DFT results

According to r2SCAN, TaS2 in P63/mmc (remark: the magnetic order is undecided) has a net magnetic moment of 0.24 μB/atom.
At the r2SCAN+rVV10 level, LaOS in Cmce, #64 shows a volume of 19.3 Å³/atom. When it is measured, the volume is 19.43 Å³/atom (diffraction).